HSE06+D3 gives Nd₂SeS₂ (space group No. 62) a ρ_calc of 6.10 g/cm³ and an energy above the lowest-energy combination of other phases of -10 meV/atom.
r2SCAN meta-GGA gives SrZrO₃ (space group No. 62) a B0 of 160 GPa. Experiment gives it a bulk modulus of 157 GPa (powder, quoted from McKnight et al. and Knight and Bull).
r2SCAN meta-GGA predicts that a neutral vacant Cu site in Cu₃ZnGa₂Si₅AsP₁₂ (space group No. 1) (Cu-rich limit) has a ΔEf of 1.40 eV.
r2SCAN meta-GGA gives GaGeO₃ (space group No. 162) a total magnetic moment per atom of 0.00 Bohr magnetons per atom.
r2SCAN meta-GGA gives Fe₃GaSe₂ (space group No. 194) a B0 of 42 GPa.
r2SCAN meta-GGA gives the (101) Mo₂NiRu surface (space group No. 59) (non-spin-polarized) a surface energy σ of 2.82 J/m^2.
HSE06 hybrid DFT predicts that LuCuS₂ (space group No. 62) has a theoretical energy band gap of 2.79 eV.
band alignment (HSE06, as a correction to r2SCAN+rVV10) predicts that the (010) GeSi₁₇C₁₈ surface (space group No. 8) has a CBM energy above the H⁺/H₂ level at pH 7 (HSE06) of 0.90 eV, an E(O₂/H₂O) − EV (HSE06, pH 7) of 1.08 eV and a lower of the HER and OER driving forces at pH 7 for the most stable facet (HSE06) of 0.90 eV.
r2SCAN+rVV10 predicts that tetragonal As₂O₅ has an average volume per atom of 12.1 A^3/atom. In the lab, As2O5 (P212121) shows a volume of 12.07 Å³/atom (diffraction).
HSE06 hybrid DFT predicts that InAlS₃ (space group No. 169) has a formation energy of -0.93 eV per atom.
rev-vdW-DF2 gives the (010) LaBi₂Se surface (space group No. 63) an electron work function of 4.59 eV.
r2SCAN meta-GGA gives Pt6B (space group C2/c) a theoretical energy band gap of 0.00 eV.
r2SCAN meta-GGA gives ThMn₇Pt₂₃Au (space group No. 38) a formation energy of -0.55 eV per atom.
r2SCAN+rVV10 predicts that Li₂Mg₃F₈ (space group No. 96) has a total magnetic moment per atom of 0.00 Bohr magnetons per atom.
r2SCAN meta-GGA gives the (112̄1) PbSiC₂ surface (space group No. 156) (remark: may be polar) a surface energy σ of 0.35 J/m^2.
r2SCAN+U gives Na2V3O8 (space group P4bm) a formation energy of -2.35 eV per atom.
HSE06 hybrid DFT predicts that Hg₂Mo₃I₇Br (space group No. 2) has a theoretical energy band gap of 2.31 eV.
the study of doping limits (r2SCAN+rVV10, against HSE06's band edges) gives LiNbSeS (space group Pnma) an n-type doping limit below the CBM of 0.64 eV and a p-type doping limit above the VBM of -1.97 eV.
r2SCAN meta-GGA predicts that the (302̄) Pt₃AlGeSi surface (space group No. 14) has an electron work function of 4.57 eV.
r2SCAN meta-GGA predicts that MnFe5Ge3 (space group P-31m) (remark: the magnetic order is undecided) has a total magnetic moment per atom of 1.25 Bohr magnetons per atom.
r2SCAN meta-GGA gives LaRhSn (space group P-62m) a shear modulus of 33 GPa and a Young's modulus of 90 GPa.
r2SCAN meta-GGA predicts that monoclinic Gd₄Al₂O₉ has a ρ_calc of 6.47 g/cm³, an energy above the lowest-energy combination of other phases of 19 meV/atom and an energy of cohesion of 6.86 eV per atom.
r2SCAN meta-GGA gives TaVO₄ (space group No. 109) a saturation magnetization of 0.35 T and an energy by which FM order is favored over the best competing order of 10 meV per magnetic atom.
r2SCAN meta-GGA predicts that KTi₂Si₄O₁₂ (space group No. 12) (remark: the magnetic order is undecided) has a total magnetic moment per atom of 0.00 Bohr magnetons per atom.
r2SCAN meta-GGA predicts that Fe₂MoN₃ (space group No. 194) has a total magnetic moment per atom of 0.00 Bohr magnetons per atom.
r2SCAN+rVV10 gives AcCu₃ (space group No. 166) a formation energy of -0.11 eV per atom.
r2SCAN meta-GGA predicts that LaMgZnTaO6 (space group P42/n) has a formation energy of -3.00 eV per atom.
r2SCAN meta-GGA gives YThHfN₃ (space group No. 156) a total magnetic moment per atom of 0.00 Bohr magnetons per atom.
r2SCAN meta-GGA predicts that BaLa2Ni3Sn6 (space group Cmcm) has a ρ_calc of 7.40 g/cm³, an energy above the lowest-energy combination of other phases of 16 meV/atom, an energy of cohesion of 4.25 eV per atom and a DOS at EF of 0.46 per eV per atom.
r2SCAN meta-GGA gives Ru₇Nb₃O₂₀ (space group No. 65) a site magnetic moment (max.) of 0.83 Bohr magnetons, a saturation magnetization of 0.00 T and a Fermi-level spin polarization magnitude of 0.00 %.
r2SCAN meta-GGA gives the (011̄8) TiTa₄N₃ surface (space group No. 166) a surface energy σ of 1.89 J/m^2.
HSE06 hybrid DFT gives Ag₂MgSnTe₄ (space group No. 121) a theoretical energy band gap of 0.84 eV.